DFT results

Within MACE-MPA-0 (machine-learned potential), TiHfCN (P4/mmm, tetragonal) is found to have a G<sub>VRH</sub> of 192.1 GPa, a VRH-averaged elastic modulus E of 467.4 GPa, an elastic stiffness constant C<sub>11</sub> of 545.2 GPa, an elastic stiffness constant C<sub>12</sub> of 177.2 GPa, an elastic stiffness constant C<sub>13</sub> of 114.1 GPa and an elastic stiffness constant C<sub>33</sub> of 573.1 GPa.

wurtzite BP (P6<sub>3</sub>mc, hexagonal) (-1.2% (11-20) biaxial strain) was studied in DFT-HSE06, where its calculated lowest direct bandgap equals 3.453 eV. Experiment gives BP (F-43m) a smallest direct gap of 4.25 eV (film, photo- and electroreflectance).